FeAl₂B₆ (C2/m, #12), neutral boron vacancy (V_B) (site 1 of 3), vs. pure elements, 27 atoms/cell
functional: PBEsol
energy of formation: 2.07 eV

MgLaAuAl (F4̄3m, #216), neutral lanthanum-on-aluminum antisite defect (La_Al), periodic cell with 32 atoms
functional: LAK
density of states N(E) averaged over approximately EF ± 0.4 eV: 0.447 states/eV per atom

ordered In₀.₂₅Ga₀.₂₅Al₀.₅P (Pm, #6)
functional: r²SCAN
lattice parameter a: 6.463 Å
b-axis length: 3.924 Å
cell length c: 13.63 Å
ρ_calc: 3.481 g/cm³
mean distance to the closest neighbouring atom: 2.382 Å
conventional unit cell angle β: 90.00 °

W2Co2BP (Pmn21), (010) surface, 5.8 Å film
functional: PBEsol
density of states N(E) averaged over approximately EF ± 0.2 eV: 1.046 states/eV per atom

rutile tin dioxide (P4₂/mnm, #136), (100) surface, slab thickness = 9.7 Å
functional: PBE+D3(BJ)
ionization potential (IP): 8.08 eV
measured: SnO2 (rutile, P42/mnm): ionisation energy = 8.5 eV

GeSSe (P3̄m1, #164)
functional: r2SCAN+D3(BJ)
density of states N(E) averaged over approximately EF ± 0.4 eV: 0.149 states/eV per atom

molybdenum tetraboride (MoB₄) (Immm, #71), neutral boron vacancy (V_B), periodic cell with 40 atoms
functional: PBEsol
mean radial shift ⟨Δr⟩ of the defect's first neighbours (negative if inward): 0.089 Å
maximum host-atom displacement: 0.295 Å

paraguanajuatite (bismuth(III) selenide), freestanding sheet, 1 layer thick
functional: LDA
electron effective mass: 0.10 m_e

Pt₅NiSi₃ (Amm2, #38), (010) surface, slab thickness = 11.3 Å
functional: r²SCAN
work function φ: 5.16 eV

Zr₃Al, (0001) surface slab, with a thickness of about 10 Å
functional: PBEsol
work function φ: 4.09 eV

ordered SnGe₀.₅Si₁.₅N₄ (Pm, #6)
functional: PBE
lattice parameter a: 8.072 Å
b-axis length: 3.116 Å
cell length c: 8.087 Å
ρ_calc: 4.685 g/cm³
mean distance to the closest neighbouring atom: 1.800 Å
conventional unit cell angle β: 118.1 °

ordered ZnS₀.₅Se₀.₅ (P3m1, #156), (112̄0) surface, slab thickness = 7.8 Å
functional: PBEsol
CBM depth below vacuum: 3.59 eV